First-principles data

compound & space group & case & functional & remark & result & measured \\
\hline
Mg$_{5}$Ge$_{3}$H & #140 & - & PET-OMAD-S (machine-learned potential) & - & elastic constant C44 25.22 GPa; Poisson's ratio (Hill average) 0.283; longitudinal speed of sound in a polycrystal 5.143 km/s; transverse speed of sound in a polycrystal 2.828 km/s; elastic Debye temperature 362.4 K & - \\
NaLiBi$_{2}$O$_{6}$ & #146 & - & MACE-MPA-0 (machine-learned potential) & - & elastic constant C44 56.43 GPa; Poisson's ratio (Hill average) 0.261; longitudinal speed of sound in a polycrystal 4.708 km/s; transverse speed of sound in a polycrystal 2.676 km/s; elastic Debye temperature 376.2 K & - \\
Ba$_{2}$ZrSnO$_{6}$ & #123 & - & rigid-ion Morse (force field) & - & elastic constant C44 89.49 GPa & - \\
wurtzite InSb & - & starting prototype: wurtzite & PET-MAD-S 1.6 (machine-learned potential) & - & elastic constant C44 16.49 GPa; Poisson's ratio (Hill average) 0.298; Vickers hardness (empirical estimate) 3.078 GPa; longitudinal speed of sound in a polycrystal 3.552 km/s; transverse speed of sound in a polycrystal 1.905 km/s; elastic Debye temperature 193.7 K & InSb (F-43m): microindentation hardness = 225 kgf/mm², longitudinal speed of sound = 3.4 km/s, transverse speed of sound = 1.91 km/s (293 K), Debye temperature = 200 K (calorimetric, limit at 0 K); InSb (sphalerite, F-43m): Poisson's ratio = 0.27 \\
BaLaNi$_{2}$O$_{6}$ & #123 & - & SevenNet-0 (machine-learned potential) & - & elastic constant C44 44.23 GPa & - \\
HgZnS$_{2}$ & #156 & - & PET-OMat-S (machine-learned potential) & - & elastic constant C44 22.53 GPa & - \\
Sr$_{3}$SSe$_{2}$ & #187 & with the lattice vectors of Ca$_{3}$SSe$_{2}$ & PET-OMat-S+D3(BJ) (machine-learned potential) & - & elastic constant C44 62.29 GPa & - \\
HfZrTiS6 & P3m1 & - & MACE-MPA-0 (machine-learned potential) & - & elastic constant C44 26.98 GPa; Poisson's ratio (Hill average) 0.262; longitudinal speed of sound in a polycrystal 5.570 km/s; transverse speed of sound in a polycrystal 3.163 km/s; elastic Debye temperature 402.1 K & - \\
γ-CuBr & - & - & GGA-PBE & - & elastic constant C44 17.37 GPa; Poisson's ratio (Hill average) 0.375; longitudinal speed of sound in a polycrystal 3.405 km/s; transverse speed of sound in a polycrystal 1.524 km/s; elastic Debye temperature 178.2 K & C44 = 14.7 GPa, longitudinal speed of sound = 3.33 km/s (single crystal, low temperature, resonant Brillouin scattering), Debye temperature = 207 K (300 K) \\
SnCSi6 & R3m & - & GFN1-xTB (tight binding) & - & elastic constant C44 27.28 GPa; Poisson's ratio (Hill average) 0.355; Vickers hardness (empirical estimate) 4.729 GPa; longitudinal speed of sound in a polycrystal 6.658 km/s; transverse speed of sound in a polycrystal 3.157 km/s; elastic Debye temperature 391.1 K & - \\
CdZnO2 & P3m1 & - & vdW-DF2 & doubtful & elastic constant C44 23.95 GPa; Poisson's ratio (Hill average) 0.370; longitudinal speed of sound in a polycrystal 4.979 km/s; transverse speed of sound in a polycrystal 2.260 km/s; elastic Debye temperature 303.9 K & - \\
La$_{2}$Pd$_{2}$Bi & #127 & - & PET-MAD-S 1.6 (machine-learned potential) & - & elastic constant C44 21.71 GPa; Poisson's ratio (Hill average) 0.328; longitudinal speed of sound in a polycrystal 3.251 km/s; transverse speed of sound in a polycrystal 1.646 km/s; elastic Debye temperature 186.5 K & - \\
Ge$_{7}$SeTe$_{6}$ & #146 & - & PET-MAD-S 1.6 (machine-learned potential) & - & elastic constant C44 32.09 GPa; Poisson's ratio (Hill average) 0.194; longitudinal speed of sound in a polycrystal 3.229 km/s; transverse speed of sound in a polycrystal 1.990 km/s; elastic Debye temperature 216.8 K & - \\
Mg2GeSiO6 & R3 & - & rigid-ion Morse (force field) & - & elastic constant C44 63.82 GPa; Poisson's ratio (Hill average) 0.302; longitudinal speed of sound in a polycrystal 8.563 km/s; transverse speed of sound in a polycrystal 4.558 km/s; elastic Debye temperature 713.9 K & - \\
PtAu & #123 & - & EAM (force field) & doubtful: it relaxed to a cell whose proportions differ from the given one's by over 8% & elastic constant C44 60.73 GPa & - \\
hcp Ag & #194 & - & SevenNet-0 (machine-learned potential) & - & elastic constant C44 15.82 GPa; Poisson's ratio (Hill average) 0.408; longitudinal speed of sound in a polycrystal 3.403 km/s; transverse speed of sound in a polycrystal 1.340 km/s; elastic Debye temperature 172.2 K & Ag (Fm-3m): longitudinal speed of sound = 3.6 km/s (approximate), transverse speed of sound = 1600 m/s, Debye temperature = 220 K (approximate value); Ag (phase not stated): Poisson's ratio = 0.37 (drawn, annealed) \\
ErTaO$_{4}$ & #119 & - & MACE-MPA-0 (machine-learned potential) & - & elastic constant C44 34.20 GPa & - \\
Al$_{4}$Sb$_{3}$As & #156 & - & PET-MAD-S 1.6 (machine-learned potential) & - & elastic constant C44 24.56 GPa & - \\
TaNbC$_{2}$ & #174 & - & PET-OMat-S (machine-learned potential) & - & elastic constant C44 116.8 GPa; Poisson's ratio (Hill average) 0.296; longitudinal speed of sound in a polycrystal 6.340 km/s; transverse speed of sound in a polycrystal 3.415 km/s; elastic Debye temperature 490.8 K & - \\
WC-type TaAs & - & - & PET-OMat-S (machine-learned potential) & - & elastic constant C44 174.0 GPa; Poisson's ratio (Hill average) 0.250; longitudinal speed of sound in a polycrystal 5.009 km/s; transverse speed of sound in a polycrystal 2.891 km/s; elastic Debye temperature 367.2 K & - \\
InGaSe2 & R3m & - & PET-MAD-S 1.6+D3(BJ) (machine-learned potential) & - & elastic constant C44 10.17 GPa & - \\
Cd$_{2}$Hg$_{2}$S$_{3}$Te & #156 & - & GGA-PBE & doubtful & elastic constant C44 12.17 GPa; Poisson's ratio (Hill average) 0.379; longitudinal speed of sound in a polycrystal 3.168 km/s; transverse speed of sound in a polycrystal 1.399 km/s; elastic Debye temperature 153.2 K & - \\
Sc$_{2}$Ga$_{2}$AlN$_{5}$ & #160 & - & PET-OMAD-S+D3(BJ) (machine-learned potential) & - & elastic constant C44 142.7 GPa; Poisson's ratio (Hill average) 0.223; longitudinal speed of sound in a polycrystal 8.830 km/s; transverse speed of sound in a polycrystal 5.276 km/s; elastic Debye temperature 816.1 K & - \\
HfW$_{2}$Ge$_{3}$Si$_{3}$ & #107 & - & PET-OMat-S (machine-learned potential) & - & elastic constant C44 133.9 GPa; Poisson's ratio (Hill average) 0.220; longitudinal speed of sound in a polycrystal 5.499 km/s; transverse speed of sound in a polycrystal 3.296 km/s; elastic Debye temperature 437.1 K & - \\
Li$_{8}$SnO$_{6}$ & #185 & - & PET-MAD-S 1.6 (machine-learned potential) & - & elastic constant C44 50.17 GPa; Poisson's ratio (Hill average) 0.261; longitudinal speed of sound in a polycrystal 6.636 km/s; transverse speed of sound in a polycrystal 3.775 km/s; elastic Debye temperature 582.6 K & - \\
HfNb$_{3}$Mo$_{2}$C$_{3}$ & #156 & - & PET-OMat-S (machine-learned potential) & - & elastic constant C44 64.30 GPa; Poisson's ratio (Hill average) 0.314; longitudinal speed of sound in a polycrystal 6.027 km/s; transverse speed of sound in a polycrystal 3.138 km/s; elastic Debye temperature 433.9 K & - \\
Al5P2As3 & R3m & - & GFN1-xTB (tight binding) & - & elastic constant C44 27.47 GPa; Poisson's ratio (Hill average) 0.297; Vickers hardness (empirical estimate) 4.830 GPa; longitudinal speed of sound in a polycrystal 5.834 km/s; transverse speed of sound in a polycrystal 3.133 km/s; elastic Debye temperature 374.6 K & - \\
ScAl$_{3}$O$_{6}$ & #164 & - & MACE-MPA-0 (machine-learned potential) & - & elastic constant C44 138.1 GPa; Poisson's ratio (Hill average) 0.279; longitudinal speed of sound in a polycrystal 9.461 km/s; transverse speed of sound in a polycrystal 5.237 km/s; elastic Debye temperature 807.0 K & - \\
MoTi$_{2}$C$_{2}$Si & #187 & - & PET-OMat-S (machine-learned potential) & - & elastic constant C44 148.4 GPa; Poisson's ratio (Hill average) 0.248; longitudinal speed of sound in a polycrystal 8.127 km/s; transverse speed of sound in a polycrystal 4.704 km/s; elastic Debye temperature 679.5 K & - \\
B$_{2}$NP & #156 & - & SevenNet-l3i5 (machine-learned potential) & doubtful: it relaxed to a cell whose proportions differ from the given one's by over 8% & elastic constant C44 129.4 GPa & - \\
Au & - & - & GGA-PBEsol & - & elastic constant C44 35.68 GPa; Poisson's ratio (Hill average) 0.434; longitudinal speed of sound in a polycrystal 3.288 km/s; transverse speed of sound in a polycrystal 1.121 km/s; elastic Debye temperature 147.7 K & C44 = 40 GPa (single crystal), Poisson's ratio = 0.42 (fcc), longitudinal speed of sound = 3.24 km/s (polycrystal, 295 K), transverse speed of sound = 1190 m/s, or 1.19 km/s (fcc), Debye temperature = 175 K (Bloch-Grüneisen fit to resistivity) \\
Ga$_{5}$N$_{2}$P$_{2}$As & #119 & - & MACE-MPA-0 (machine-learned potential) & - & elastic constant C44 42.26 GPa & - \\